With PET-OMat-S (machine-learned potential), we obtain for rhombohedral Cs4HfTiCl12 (R-3m) a formation energy of -2.14 eV per atom.

Calculations on trigonal Sc2Ge2Se5 (P-3m1) with r²SCAN+rVV10 yield a volume of 23.3 Å³ per atom.

Calculations on tetragonal GaIn2PAs2 (I-4m2) with GGA-PBE yield a formation energy of -0.26 eV per atom.

Calculations on monoclinic Ag (C2/m) with TPSS yield a density of states within about 0.2 eV of the Fermi level of 0.272 states/eV per atom and a mean Fermi velocity of 13.95 10⁵ m/s.

Calculations on zinc-blende HgSe (F-43m) (-2.4% biaxial strain in the (111) plane) with GGA-PBE yield a volume of 29.8 Å³ per atom. Experimentally, unstrained HgSe (F-43m) has a volume of 28.15 Å³/atom (diffraction).

With MS2, we obtain for orthorhombic GaNbO4 (Cmmm) (+1.5% biaxial (001) strain at constant perpendicular cell length) a computed band gap of 1.83 eV.

With GGA-PBEsol, we obtain for monoclinic CoCuGeSi (Pm) (uniaxial strain ∥ [010]: -0.8%) a longest distance from Ge to its first shell of neighbours of 2.752 Å and a mean transverse strain of 0.319 %.

With r²SCAN+D3(BJ), we obtain for CdI2-type MgI2 (P-3m1) an elastic constant C33 of 20.77 GPa, an elastic constant C44 of 5.46 GPa and a Poisson's ratio (Hill average) of 0.243.